Simulation summary

crystal	space group	system	functional	remark	result	measured
Sb$_2$S$_3$	C2/m	ε = -4.5% along [100], all other strain components zero	PBE+D3(BJ)	-	electron effective mass 0.23 electron masses	-
MgZnHfSe$_4$	C2/m	-	SevenNet-0 (machine-learned potential)	without LO-TO splitting	highest zone-center phonon 326 cm⁻¹	-
LaPd2Ge2	I4/mmm	-	DFT-PBEsol	-	density of states within about 0.2 eV of the Fermi level 0.556 states/eV per atom	-
NbTi$_3$O$_8$	Immm	-0.5% equibiaxial strain in (001)	DFT-PBEsol	-	energy relative to the unstrained cell 1.102 meV/atom; mean in-plane stress, positive in tension -3.011 GPa	-
InAlS$_3$	P6$_3$/mmc	-	DFT-PBE	-	formation energy -0.71 eV per atom	-
theta-TaN	-	-	DFT (LDA)	-	volume 10.4 Å³ per atom	volume = 10.78 Å³/atom (diffraction)
Sr$_2$TiPbO$_6$	P4/mmm	-	DFT-PBEsol	-	elastic constant C33 283.2 GPa; elastic constant C44 68.23 GPa	-
NiTi$_2$	Fm-3m	-	AM05	-	bulk modulus 137 GPa	-
hexagonal diamond Si	P6$_3$/mmc	-	GFN1-xTB (tight binding)	without LO-TO splitting	highest zone-center phonon 439 cm⁻¹	highest zone-centre phonon = 516 cm⁻¹ (4-layer polytype, powder, Raman at room temperature)
SnPb$_3$S$_2$Se$_2$	-	freestanding sheet	hybrid DFT (HSE06)	doubtful	ionization energy 4.83 eV	-
PbCdSSe	P3m1	-	DFT (LDA)	-	electron effective mass 0.36 electron masses	-
hcp Li	P6$_3$/mmc	+3.6% equibiaxial strain in (11-20)	optB88-vdW	without LO-TO splitting	highest zone-center phonon 287 cm⁻¹	-